compound  symmetry  case  observed  theory  remark  result
PbGe3Te4  Pm-3m  -  -  r²SCAN  -  mass per unit volume 6.701 g/cm^3; mean nearest-neighbour distance 3.071 angstrom; lattice parameter along the a axis 6.143 angstrom; mean Ge-site bond distance (CN = 6) 3.071 angstrom
Ti4MoSi3  Cmmm  at 2 GPa  -  MACE-MPA-0 (machine-learned potential)  -  average volume per atom 14.4 A^3/atom
PdSe2 (palladium diselenide)  Pa-3  -  PdSe2 (layered pentagonal, Pbca): band gap 0.5 eV (optical transmission and reflection)  HSE03  -  calculated bandgap 0.00 eV
Ag2GeS3  Cmc21  +2.4% biaxial strain in the (100) plane  unstrained Ag2GeS3 (Cmc21): volume 22.06 Å³/atom (diffraction)  SevenNet-l3i5 (machine-learned potential)  -  average volume per atom 23.2 A^3/atom
CoNiSn2  P21/m  -  -  GGA-PBEsol  -  average volume per atom 16.0 A^3/atom
MnSb4Se7  C2/m  spins up-up-down  -  r²SCAN  -  calculated bandgap 0.50 eV
IrCu4Al5  C2/m  -  -  GGA-PBEsol  -  lowest ω_opt(Γ) (< 0 if imaginary) 90.24 cm-1
MoPO5  C2/c  at 6 GPa  -  GGA-PBEsol  -  magnetization M 0.14 μ_B/atom
HfPdCu  I4mm  -  -  RPA@PBEsol  doubtful: it includes the strain energy of another functional's geometry  ΔH_f -0.56 eV/atom
Ag2GeSiTe4  Fmm2  -2% uniaxial strain along [001]  -  GGA-PBEsol  -  calculated bandgap 0.00 eV
Rb2ZnH4  I4/mmm  -  -  HSE  doubtful  harmonic mean of the directional hole effective masses 0.521 m₀
Au4InSn2Sb  Pmm2  -  -  SCAN+rVV10  doubtful: it includes the strain energy of another functional's geometry  ΔH_f -0.17 eV/atom
Zr2TaS6  C2/m  -  -  TM  doubtful: it includes the strain energy of another functional's geometry  ΔH_f -1.45 eV/atom
AgSmS2  R-3m  -  -  GGA-PBEsol  -  mass per unit volume 6.521 g/cm^3; mean nearest-neighbour distance 2.744 angstrom; lattice parameter along the a axis 4.085 angstrom; lattice parameter c 17.04 angstrom; mean Ag-site bond distance (CN = 6) 2.735 angstrom
SrZnS2O8  P-3  -  -  GGA-PBEsol  -  CBM effective mass 0.53 m₀
TiAg  Pm-3m  -  TiAg (P4/mmm): volume 17.17 Å³/atom (diffraction)  rev-vdW-DF2  -  average volume per atom 17.2 A^3/atom
Pb2CdSn2S5  R-3m  +1% biaxial strain in the (0001) plane  -  HSE  -  lattice strain Δd/d_0 of the (0001) planes -0.991 %
Hf2ZrTiO8  I-42m  -  -  GGA-PBEsol  -  average volume per atom 10.7 A^3/atom
HfWCSi  R3m  at 10 GPa  -  LDA  doubtful: the average over energy may be far from the value at the Fermi level itself, and can even change the other way  density of states within about 0.2 eV of the Fermi energy 0.322 states/eV per atom
Mn2SiGe  P21  -  -  r²SCAN  doubtful  ΔH_f -0.18 eV/atom
V6WMo  P4/mmm  -  -  r²SCAN  -  calculated bandgap 0.00 eV
Li2TeF6  P-31m  P-31m order with 33% unlike pairs  -  HSE06+BSE  -  binding energy of the lowest zero-momentum exciton 1.140 eV; energy of the first bright exciton 2.339 eV
V4W  R-3m  at 3 GPa  -  GGA-PBEsol  -  density of states within about 0.2 eV of the Fermi energy 1.369 states/eV per atom
AsS (arsenic monosulfide)  P63/mmc  at 4.5 GPa  AsS (P21/c) at ambient pressure: band gap 2.4 eV (single crystal, photoconductivity threshold)  r2SCAN+D3(BJ)  -  calculated bandgap 0.00 eV
Zr3B2  P4/mbm  -  -  r²SCAN  -  average volume per atom 15.2 A^3/atom
C8H12S4  P-1  at 4.5 GPa  -  HSE06+D3  -  CBM effective mass 1.43 m₀
InB3N4  Amm2  +0.75% biaxial strain in the (010) plane  -  GFN1-xTB (tight binding)  doubtful: it relaxed to a cell whose proportions differ from the given one's by over 8%  average volume per atom 12.0 A^3/atom
In2BiTe  P4/mmm  -  -  GAM  -  ΔH_f 0.06 eV/atom
HfSiO4 (hafnium silicate)  I41/amd  +0.5% uniaxial strain along [001]  -  AM05  -  harmonic mean of the directional hole effective masses 2.322 m₀; strain energy E_s 0.297 meV atom⁻¹; uniaxial stress (+ tensile, − compressive) 1.951 GPa
YScAu2Pb2  P3m1  -  -  MS-PBEl  -  average volume per atom 23.7 A^3/atom
Sr4CoNi3Ga8  Cm  -  -  GGA-PBEsol  -  density of states within about 0.4 eV of the Fermi energy 0.561 states/eV per atom
KScSeTe  R3m  -  -  PET-MAD-S 1.6 (machine-learned potential)  -  ΔH_f -1.69 eV/atom